Computed values

According to DFT (PBEsol), cubic AlP has a static dielectric constant κ of 10.5. In the lab, AlP (F-43m) shows a static permittivity of 9.8 (compilation).
At the AM05 level, alpha-CaF2 (-1% (111) biaxial strain) shows a reciprocal of the direction-averaged inverse hole effective mass of 1.918 mₑ, a strain-induced change in total energy of 1.417 meV per atom and a direction-averaged in-plane stress σ_ip (positive for tension) of -1.295 GPa.
According to DFT-LDA, hexagonal molybdenum rhenium sulfide Mo3ReS8 (space group P-6m2, no. 187) (pressure: 1.5 GPa) has a computed band gap of 0.00 eV.
At the DFT (PBEsol) level, orthorhombic Rb5Cl3Br2 (space group Immm, no. 71) (+1% (001) biaxial strain) shows a strain-induced change in total energy of 0.318 meV per atom and a direction-averaged in-plane stress σ_ip (positive for tension) of 0.263 GPa.
According to r2SCAN meta-GGA, half-Heusler NiTiSi has an elastic stiffness coefficient c44 of 113.6 GPa, a Poisson's ratio (Hill) of 0.245, an aggregate compressional wave velocity V_P of 7.688 km s⁻¹, an aggregate shear-wave velocity V_S of 4.469 km s⁻¹ and a Θ_D (elastic) of 609.9 K.
At the DFT (PBEsol) level, rhombohedral titanium tantalum carbide TiTaC2 (space group R-3m, no. 166) (remark: doubtful: it includes the strain energy of another functional's geometry) shows a ΔH_f of -0.82 eV atom⁻¹.
At the DFT (PBEsol) level, orthorhombic PbPN3 (space group Amm2, no. 38) shows a reciprocal of the direction-averaged inverse hole effective mass of 0.817 mₑ.
At the DFT (PBE) level, trigonal Al3Ga3P5Sb (space group P3m1, no. 156) shows a V/N of 22.2 Å^3/atom.
At the DFT (PBE) level, cubic Mn (space group Fm-3m, no. 225) (remark: doubtful) shows a V/N of 10.7 Å^3/atom. Measurements on Mn (I-43m) find a volume of 12.21 Å³/atom (298 K, diffraction).
According to DFT (PBEsol), trigonal yttrium gallium aluminum nitride YGaAl2N4 (space group P3m1, no. 156) has a V/N of 12.4 Å^3/atom.
At the DFT (PBEsol) level, monoclinic indium gallium aluminum nitride In2GaAlN4 (space group Cm, no. 8) (+0.8% (001) biaxial strain) shows a reciprocal of the direction-averaged inverse hole effective mass of 0.270 mₑ, a strain-induced change in total energy of 1.318 meV per atom and a direction-averaged in-plane stress σ_ip (positive for tension) of 2.127 GPa.
At the DFT (PBEsol) level, tetragonal Fe7Co4Ni3 intermetallic (space group P4/mmm, no. 123) (uniaxial ε_[001] = -2.25%, ε_⊥ = 0) (remark: doubtful) shows a strain-induced change in total energy of 4.306 meV per atom.
According to r2SCAN meta-GGA, monoclinic W5Mo3 intermetallic (space group P2, no. 3) (pressure: 12 GPa) has a d_max from Mo to its first coordination shell of 2.712 Å and a ΔV/V_0 of -3.611 %.
At the optB88-vdW level, rhombohedral rhodium lead sulfide Rh3Pb2S2 (space group R-3m, no. 166) shows an average DOS within approximately ±0.2 eV of the Fermi level of 0.532 states/eV per atom.
According to DFT-LDA, 1T-PtS2 (space group P-3m1) (-3.6% biaxial strain in the (0001) plane) (remark: doubtful: it relaxed to a cell whose proportions differ from the given one's by over 8%; without LO-TO splitting) has a highest Γ-point phonon frequency of 347 cm-1. In experiments on PtS2 (P-3m1), the highest zone-centre phonon is 343 cm⁻¹ (film, Raman).
At the HSE06@PBE level, BaGaAlTe4 (space group I222) shows a computed band gap of 1.49 eV.
According to DFT (PBE), CuAu-ordered GaInP2 has a softest optical mode frequency at q = 0 (negative if unstable) of 80.71 cm-1.
At the DFT (PBEsol) level, trigonal SrMg2Bi2 intermetallic (space group P-3m1, no. 164) (+2.4% uniaxial deformation along [11-20]) shows an average Poisson strain of -0.612 %.
According to revPBE, trigonal W3Ti3C2N4 (space group P3m1, no. 156) has a computed band gap of 0.00 eV.
According to MACE-MPA-0 (machine-learned potential), rhombohedral ScBN2 (space group R3m, no. 160) (remark: without LO-TO splitting) has a highest Γ-point phonon frequency of 911 cm-1.
At the DFT (PBE) level, hexagonal AgLa3GeS7 (space group P6_3, no. 173) (+1% (0001) biaxial strain) shows a reciprocal of the direction-averaged inverse hole effective mass of 1.129 mₑ, a strain-induced change in total energy of 1.297 meV per atom and a direction-averaged in-plane stress σ_ip (positive for tension) of 0.950 GPa.
According to DFT (PBE), orthorhombic indium oxide In2O3 (space group Pbca, no. 61) (+1.5% (001) biaxial strain) (remark: doubtful) has a reciprocal of the direction-averaged inverse hole effective mass of 1.588 mₑ.
At the DFT (PBEsol) level, trigonal magnesium mercury sulfide MgHg2S3 (space group P3m1, no. 156) shows a mass per unit volume of 5.897 g cm⁻³, an average nearest-neighbor distance of 2.499 Å, a length of lattice vector a of 4.121 Å, a c lattice constant of 9.985 Å and an average of the 4 shortest interatomic distances from the Hg site of 2.541 Å.
According to r2SCAN meta-GGA, cubic perovskite SnCaO3 (remark: doubtful) has a reciprocal of the direction-averaged inverse hole effective mass of 1.034 mₑ.
According to DFT (PBE), ZrSnO4 (space group Cmmm) has a V/N of 12.8 Å^3/atom.
According to DFT (PBEsol), monoclinic Al2Ga2GeO8 (space group C2/m, no. 12) (keeping the Ga2Al2SiO8 lattice) has a softest optical mode frequency at q = 0 (negative if unstable) of 141.8 cm-1, a relative permittivity ε_r (electronic contribution, averaged over directions) of 3.514 and a direction-averaged n(0) of 1.875.
According to DFT (PBE), NiRu (space group P4/mmm) (on the lattice of NiFe) has an average DOS within approximately ±0.2 eV of the Fermi level of 1.238 states/eV per atom and a largest local spin magnetic moment μ_spin of 0.000 Bohr magnetons.
According to AM05, hexagonal tungsten manganese silicide W2Mn3Si (space group P6_3/mmc, no. 194) (-1.2% uniaxial deformation along [0001]) has a net spin moment of 0.62 Bohr magnetons per atom.
According to rVV10, BaGeMoO6 (space group P312) has a V/N of 15.0 Å^3/atom.
According to MEAM (force field), hexagonal close-packed Rh (uniaxial ε_[11-20] = +2.4%, ε_⊥ = 0) has a softest optical mode frequency at q = 0 (negative if unstable) of 169.5 cm-1.
At the DFT-LDA level, trigonal magnesium zinc sulfide MgZn2S3 (space group P3m1, no. 156) (+2% (0001) biaxial strain) shows a lattice strain Δd/d_0 of the (0001) planes of -1.367 %.
According to DFT (PBE), orthorhombic MgCaAsBr (space group Pmm2, no. 25) has an effective mass of electrons of 0.21 mₑ.